Q: What does r²SCAN+D3(BJ) give for CdSn2ZnO4 [Pmm2] (at 9 GPa)?
A: The a-axis length is 5.345 Å, the cell length b is 5.405 Å, the unit-cell parameter c is 3.849 Å, the density is 7.158 g/cc, the average nearest-neighbor distance is 2.055 Å and the distance from tin to the closest atom in its first coordination shell is 2.142 Å.

As measured, GaP (F-43m) has a volume of 20.24 Å³/atom (diffraction).
Q: What does MACE-MPA-0 (machine-learned potential) give for wurtzite GaP [P63mc]?
A: The average volume per atom is 21.0 Å^3/atom.

Task: estimate the DFT-PBEsol result for rorisite (CaFCl) [P4/nmm] (at 5 GPa).
Answer: volume change -6.721 %

Task: estimate the PBE+U result for Na2CuNiF6 [P4mm].
Answer: formation energy from the elements -2.41 eV/atom

Q: What does LAK give for ScAlO3 [Cm] (-1.6% uniaxial strain along [100]) (remark: doubtful)?
A: The hole conductivity effective mass (directional harmonic mean) is 1.616 m_0.

Q: What does DFT-PBEsol give for In3As2Sb [I-4m2]?
A: The average volume per atom is 30.3 Å^3/atom.

Experimentally, WS2 (P63/mmc) has a highest zone-centre phonon of 438 cm⁻¹ (at 300 K, by infrared reflectance, on a pressed pellet).
Q: What does PBE+D3(BJ) give for WS2 [P63/mmc] (+2% uniaxial strain along [11-20], other dimensions held) (remark: without LO-TO splitting)?
A: The highest phonon wavenumber at q = 0 (without LO–TO splitting) is 433 cm⁻¹.

Task: estimate the DFT-PBEsol result for Mg3HgZn2O6 [Cm].
Answer: formation energy from the elements -1.88 eV/atom

Measurements on unstrained IrO2 (rutile, P42/mnm) find a highest zone-centre phonon of 752 cm⁻¹ (Raman scattering).
Task: estimate the vdW-DF-C09 result for iridium oxide [P42/mnm] ((001) biaxial strain, ε_∥ = +1.5%, ε_⊥ = 0) (remark: without LO-TO splitting).
Answer: highest phonon wavenumber at q = 0 (without LO–TO splitting) 721 cm⁻¹

Q: What does PET-OMat-S (machine-learned potential) give for TaGeSi [I4mm] (-2% [110] uniaxial strain)?
A: The average volume per atom is 15.4 Å^3/atom.

Task: estimate the revPBE result for AgAu3O2 [R-3m] (-1.5% biaxial strain in the (0001) plane).
Answer: hole conductivity effective mass (directional harmonic mean) 0.426 m_0, strain energy 2.444 meV atom⁻¹ and average in-plane stress (tensile positive) -1.358 GPa

As measured, Au (ccp, Fm-3m) has a density of 19.32 g/cm³ (293 K).
Q: What does DFT-PBEsol give for gold [C2/m]?
A: The density is 19.24 g/cc, the average nearest-neighbor distance is 2.822 Å, the a-axis length is 5.065 Å, the cell length b is 2.822 Å, the unit-cell parameter c is 7.326 Å and the lattice angle β of the conventional cell is 103.2 deg.

When Sc3TlB (Pm-3m) at ambient pressure is measured, the volume is 18.47 Å³/atom (diffraction).
Q: What does DFT (LDA) give for Sc3TlB [Pm-3m] (at 6 GPa)?
A: The average volume per atom is 18.0 Å^3/atom.

Task: estimate the DFT-PBE result for Ni3Zn2Ga [P4/mmm].
Answer: average volume per atom 12.2 Å^3/atom

Task: estimate the MACE-MPA-0 (machine-learned potential) result for Ga5AlAs5Sb [P3m1].
Answer: average volume per atom 24.6 Å^3/atom

As measured, NiSi2 (Fm-3m) has a volume of 13.17 Å³/atom (diffraction).
Task: estimate the DFT-PBEsol result for NiSi2 [Fm-3m].
Answer: average volume per atom 13.0 Å^3/atom

When unstrained SrTiO3 (perovskite, Pm-3m) is measured, the band gap is 3.25 eV (indirect).
Q: What does DFT-HSE06 give for cubic SrTiO3 [Pm-3m] (+1% biaxial strain in the (001) plane, other dimensions held)?
A: The calculated band gap is 3.17 eV.

Q: What does DFT-PBE give for Ge5Si7 [Cm] (remark: doubtful: it includes the strain energy of another functional's geometry)?
A: The formation energy from the elements is 0.02 eV/atom.

Task: estimate the DFT-PBE result for Ga2LuAlO6 [R3] (-1% [0001] uniaxial strain).
Answer: hole conductivity effective mass (directional harmonic mean) 2.119 m_0, strain energy 0.804 meV atom⁻¹ and uniaxial stress σ (positive in tension) -2.160 GPa

Experimentally, unstrained Fe3C (cementite, Pnma) has a saturation moment per atom of 1.2 μB (291 K, average per Fe atom at 18 C).
Q: What does RPBE give for cementite (Fe3C) [Pnma] (+2% uniaxial strain along [001], other dimensions held)?
A: The magnetic moment per atom is 1.47 μ_B/atom.

Task: estimate the DFT-r2SCAN result for an ultrathin sheet of Sn3S2Se4 (remark: doubtful).
Answer: electron band mass 0.33 m_0

Q: What does DFT-r2SCAN give for CoAg2Al3 [P3m1] (nonmagnetic calculation)?
A: The calculated band gap is 0.00 eV.

Task: estimate the DFT-r2SCAN result for SnGe3Si12 [R3m] (under biaxial strain of +1.5% in the (0001) plane).
Answer: ε_⊥ (normal to the (0001) plane) -0.550 %

Q: What does DFT-PBEsol give for HfMo2CN2 [P3m1] (at 2 GPa)?
A: The density is 9.337 g/cc, the average nearest-neighbor distance is 2.062 Å and the average distance from the Mo site to its 4 nearest neighbors is 2.071 Å.